When the (100) surface of monoclinic CoGe (C2/m) (11.3 Å film) is calculated with GGA-PBEsol, the theoretical E_gap is 0.0 eV. Measurements on bulk CoGe (P213) find a band gap of 0 eV (metallic, no gap).
We ran GGA-PBEsol on the (11-20) surface of Hg2SSe (P3m1) (4.3 Å film) and found that its theoretical E_gap is 1.5 eV.
We ran LAK on monoclinic ZnSnO3 (C2/m) and found that its theoretical E_gap is 1.4 eV. Measurements on ZnSnO3 (R-3) find a band gap of 3.7 eV (powder, optical absorption).
We ran r²SCAN on cubic ZnCd3O4 (P-43m) and found that its theoretical E_gap is 0.2 eV. Measurements on ZnCd3O4 (alloy, Fm-3m) find an optical gap of 2.8 eV.
When the (11-20) surface plane of trigonal Co2Cu (P-3m1) (t_film = 6.2 Å) is calculated with GGA-PBEsol, the theoretical E_gap is 0.0 eV.
When the (010) surface of W3Mo2 (Fmmm) (6.7 Å film) is calculated with PW91, the theoretical E_gap is 0.0 eV.
We ran r²SCAN on hexagonal ZrWC2 (P-6m2) and found that its theoretical E_gap is 0.0 eV.
We ran PBE0@PBE on monoclinic NbS2Cl2 (C2/m) and found that its theoretical E_gap is 2.9 eV. Experiment gives NbS2Cl2 (C2/m) a band gap of 1.89 eV (single crystal, 298 K, indirect, optical absorption).
We ran GGA-PBE on a (010) film of SiO2 (about 9 Å thick) and found that its theoretical E_gap is 1.6 eV.
We ran HSE03 on a free-standing 2D crystal of trigonal PtS2 (P-3m1) (1 layer thick) and found that its theoretical E_gap is 2.5 eV. Measurements on PtS2 (1T layered, P-3m1) find a band gap of 1.03 eV (few layers, film, 3.8 nm, 77 K, STS).
When tetragonal Na3SbS4 (P-421c) is calculated with HSE06@PBE, the theoretical E_gap is 2.9 eV.
We ran r²SCAN on a free-standing 2D crystal of trigonal Pb3CSe (P3m1) (2-layer stack) and found that its theoretical E_gap is 0.0 eV.
We ran LDA (VWN) on tetragonal CoNiH2 (P4/mmm) and found that its theoretical E_gap is 0.0 eV.
When tetragonal Au2HgSiTe4 (I-42m) is calculated with HSE, the theoretical E_gap is 0.0 eV.
When hexagonal BAs (P63/mmc) is calculated with optB88-vdW (remark: doubtful: so small a gap may close between the k-points), the theoretical E_gap is 0.0 eV. Experimentally, BAs (cubic (zinc blende), F-43m) has a band gap of 1.82 eV (single crystal, 300 K, UV-visible absorption).
We ran GGA-PBE on orthorhombic Nb2MnSi6 (C222) and found that its theoretical E_gap is 0.0 eV.